First-principles data

Within GFN1-xTB (tight binding), RuCo3Si8 (#12) (pressure: 1.5 GPa) is found to have an atomic volume of 14.2 A^3/atom.
Within SevenNet-l3i5+D3(BJ) (machine-learned potential), CdZnSe2 (#115) is found to have an atomic volume of 25.6 A^3/atom.
Within DFT (r2SCAN), SrCaZr2O6 (#123) is found to have an atomic volume of 14.1 A^3/atom.
PbSi5C6 (#156) (-1.6% equibiaxial strain in (10-10)) was studied in PET-MAD-S 1.6 (machine-learned potential), where its atomic volume equals 11.3 A^3/atom.
Within DFT (LDA), Li2TaNbO6 (#146) is found to have an atomic volume of 10.2 A^3/atom.
Within EAM (force field), TiAl3 (#25) is found to have an atomic volume of 16.8 A^3/atom.
Experimentally, unstrained PdSe2 (Pbca) has a volume of 21.20 Å³/atom (diffraction). PdSe2 (Pa-3) (+3% biaxial strain in the (010) plane) was studied in rev-vdW-DF2, where its atomic volume equals 20.6 A^3/atom.
SnSi2N4 (P21/m) was studied in DFT (r2SCAN), where its atomic volume equals 12.3 A^3/atom.
LaScIn2O6 (P-3m1) was studied in MACE-MPA-0+D3(BJ) (machine-learned potential), where its atomic volume equals 14.4 A^3/atom.
Within MACE-MPA-0 (machine-learned potential), K2AgSbI6 (#225) (pressure: 2 GPa) is found to have an atomic volume of 39.9 A^3/atom.
Pb3MgO4 (#123) was studied in rVV10, where its atomic volume equals 17.3 A^3/atom.
Ni3O2F4 (#31) was studied in PET-OMat-S (machine-learned potential) (remark: not the ground state), where its atomic volume equals 11.2 A^3/atom.